Calculated properties

compound & symmetry & case & functional & remark & magnetic moment [μB/atom] & observed \\
\hline
Co3Pt2Al & - & (110) film, about 8 Å thick ({110} on the underlying tetragonal axes), with Ti for the outermost Al & r2SCAN meta-GGA & doubtful & 0.85 & - \\
triclinic TiMn2Se4 & P-1 & - & HSE06 hybrid DFT & - & 1.43 & - \\
V2Fe3Si & P63/mmc & (10-10) surface, 4.0 Å film & DFT (PBEsol) & - & 0.72 & - \\
tetragonal MoCrSm2O8 & I-4m2 & - & HSE06 hybrid DFT & - & 1.00 & - \\
GdNbO4 & C2/c & - & r2SCAN meta-GGA & - & 1.17 & - \\
trigonal CoSrAsO6 & P312 & (11-20) facet, 4.9 Å thick & HSE06 hybrid DFT & - & 0.22 & - \\
monoclinic VZrSe4 & P2/m & sheet, 1 layer thick & rVV10 & - & 0.19 & - \\
triclinic CoSb2O3Br2 & P-1 & sheet, 1 layer thick & r2SCAN meta-GGA & not the ground state & 0.38 & - \\
monoclinic NiK2Cs2O4 & Cm & - & optPBE-vdW & - & 0.22 & - \\
tetragonal CoRh4 & I4/m & - & r2SCAN meta-GGA & - & 0.71 & - \\
La3GeN & - & (100) film, about 10 Å thick, orientation given in the ordered crystal's axes, with gadolinium in place of the outermost lanthanum & r2SCAN meta-GGA & - & 1.06 & - \\
cubic MnSb2 & Pa-3 & (001) facet, 9.7 Å thick & HSE06 hybrid DFT & - & 1.07 & - \\
Co2Pt2NiAl & - & (010) film, about 7 Å thick (on the ordered crystal's own axes), with Fe for the outermost Al & HSE06 hybrid DFT & - & 1.20 & - \\
Mn2Ga5 & P4/mbm & - & DFT (PBEsol) & - & 0.57 & saturation moment per atom 0.3871 μB (magnetisation measurement) \\
IrCo8 & I4/mmm & (001) surface, 7.0 Å film & r2SCAN meta-GGA & - & 1.82 & - \\
monoclinic FeBa2Se & P21/m & - & SOGGA & - & 0.57 & - \\